DFT results

tetragonal ordered Mg0.5Zn0.5KH2F (I4/mmm) by HSE06 → atomic volume 12.8 A^3/atom
Sr2GeO4 (I4/mmm), +2% biaxial strain in the (001) plane by r2SCAN+D3(BJ)-ATM → atomic volume 13.2 A^3/atom
orthorhombic K2CsBr3 (Immm), at p = 2 GPa by MACE-MPA-0 (machine-learned potential) → atomic volume 37.1 A^3/atom
orthorhombic AlTi5 (Cmmm) by SevenNet-l3i5 (machine-learned potential) → atomic volume 17.1 A^3/atom
trigonal Mo2LaCsO8 (P-3m1) by MACE-MPA-0 (machine-learned potential) → atomic volume 24.4 A^3/atom
orthorhombic Cs3H2F (Immm) by r2SCAN+D3(BJ) → atomic volume 29.5 A^3/atom
A15 IrV3, -1.5% uniaxial strain parallel to [001] by r2SCAN+SOC → atomic volume 13.3 A^3/atom; vs measured: unstrained IrV3 (Pm-3n): volume 13.70 Å³/atom (diffraction)
rhombohedral ordered GaP0.4As0.6 (R3m) by r2SCAN → atomic volume 21.7 A^3/atom
tetragonal TlRb3Cl4 (I4/mmm), +3% (100) biaxial strain by PBEsol → atomic volume 35.8 A^3/atom
BaPtGa (P-6m2) by BLYP → atomic volume 28.8 A^3/atom
In6PAs4Sb (P3m1) by LDA → atomic volume 28.3 A^3/atom
cubic GaTi3B (Pm-3m) by optB88-vdW → atomic volume 15.3 A^3/atom